Calculated properties

Compound	Space group	System	Functional	Remark	Result	experimental value
IrCo<sub>6</sub>	Cmcm, No. 63	-	PET-OMat-S (machine-learned potential)	without LO-TO splitting	highest zone-center phonon frequency 313 cm⁻¹	-
Cu<sub>3</sub>VSeS<sub>3</sub>	R3m, No. 160	+0.75% biaxial strain in the (0001) plane	SevenNet-l3i5 (machine-learned potential)	-	energy relative to the unstrained cell 0.439 meV/atom; mean in-plane stress, positive in tension 0.456 GPa	-
ThCr2Si2-type SrPd<sub>2</sub>Sb<sub>2</sub>	-	-0.75% biaxial strain in the (001) plane	DFT-PBEsol	-	strain normal to the (001) plane 0.818 %	-
Li4ClI3	P3m1	-	DFT (LDA)	-	mean electron effective mass 0.36 electron masses	-
wurtzite copper(I) chloride	-	-	GFN1-xTB (tight binding)	-	elastic constant C33 87.26 GPa; elastic constant C44 10.56 GPa; Poisson's ratio (Hill average) 0.403; longitudinal speed of sound in a polycrystal 4.388 km/s; transverse speed of sound in a polycrystal 1.770 km/s; elastic Debye temperature 216.5 K	CuCl (F-43m): Debye temperature 179 K; CuCl (zincblende, F-43m): Poisson's ratio 0.396 (Hill average from single-crystal stiffnesses, ultrasonic pulse), longitudinal speed of sound 3.512 km/s (Hill average from single-crystal stiffnesses, ultrasonic pulse), transverse speed of sound 1.456 km/s (Hill average from single-crystal stiffnesses, ultrasonic pulse)
Al4SbPAs2	Pm	-3% biaxial strain in the (001) plane, other dimensions held	DFT-PBEsol	without LO-TO splitting	highest zone-center phonon frequency 430 cm⁻¹	-
Cd<sub>3</sub>B<sub>2</sub>Pb<sub>3</sub>C<sub>2</sub>	P-6m2, No. 187	-	rVV10	-	calculated band gap 0.0 eV	-
BaPbSn2O6	P4/mmm	+0.5% uniaxial strain along [001]	PBE0	-	calculated smallest direct gap 4.163 eV	-
AgInSTe	I2<sub>1</sub>2<sub>1</sub>2<sub>1</sub>, No. 24	-0.75% uniaxial strain along [010]	DFT-PBEsol	-	lattice constant a 6.037 Å; lattice constant b 6.145 Å; lattice constant c 12.08 Å; density 5.666 g/cm³; mean distance to the nearest neighbour 2.579 Å; shortest distance from Ag to its first shell of neighbours 2.516 Å	-
FeCoS<sub>2</sub>	R-3m, No. 166	-	PET-OMat-S (machine-learned potential)	-	bulk modulus 77 GPa	-
LaYAl<sub>2</sub>O<sub>6</sub>	R32, No. 155	-	LAK	-	volume 11 Å³ per atom	-
TlSbO<sub>3</sub>	R-3, No. 148	-	LAK	-	calculated band gap 3.0 eV	-
Ca<sub>2</sub>Zn<sub>3</sub>O<sub>5</sub>	R3m, No. 160	-	MACE-MPA-0 (machine-learned potential)	-	lowest optical phonon at the zone centre (negative if imaginary) 24.07 cm⁻¹	-
HgMg<sub>2</sub>SeTe<sub>2</sub>	I-4m2, No. 119	-	PBEsol+D3(BJ)	-	lowest optical phonon at the zone centre (negative if imaginary) 20.78 cm⁻¹	-
SrAl2Si2	P-3m1	at 6 GPa	LAK	-	volume 21 Å³ per atom	-
VMoC	P3m1, No. 156	+0.5% biaxial strain in the (11-20) plane	DFT-PBE	-	volume 12 Å³ per atom	-
Sc<sub>6</sub>InN<sub>7</sub>	R-3m, No. 166	+1.5% uniaxial strain along [11-20]	DFT-PBE	-	volume 12 Å³ per atom	-
BAlN<sub>2</sub>	P-4m2, No. 115	-1.5% biaxial strain in the (001) plane, other dimensions held	PBE+D3(BJ)	-	mean electron effective mass 0.42 electron masses	-
Ag3In	P-3m1	+2.4% biaxial strain in the (0001) plane	LAK	-	density of states within about 0.2 eV of the Fermi level 0.299 states/eV per atom; mean in-plane stress, positive in tension 2.138 GPa	-
CdZn<sub>3</sub>SSe<sub>3</sub>	R3m, No. 160	-	PET-OMAD-S (machine-learned potential)	-	formation energy -0.7 eV per atom	-
gold(I) iodide	P4<sub>2</sub>/ncm, No. 138	-	PBE+D3(BJ)	-	hole mass (harmonic mean over directions) 0.493 m_e	-
MnP-type nickel germanide	-	-3.6% biaxial strain in the (001) plane	WC	-	density of states within about 0.2 eV of the Fermi level 0.361 states/eV per atom	-
Ge<sub>2</sub>HfZrO<sub>6</sub>	P4/mmm, No. 123	-	DFT-PBE	-	volume 14 Å³ per atom	-
HfMoCN	P3m1	-1% biaxial strain in the (0001) plane	DFT-PBEsol	-	lattice constant a 2.942 Å; lattice constant c 5.758 Å; density 11.56 g/cm³; mean distance to the nearest neighbour 2.188 Å; shortest distance from Mo to its first shell of neighbours 2.147 Å; longest distance from Mo to its first shell of neighbours 2.169 Å	-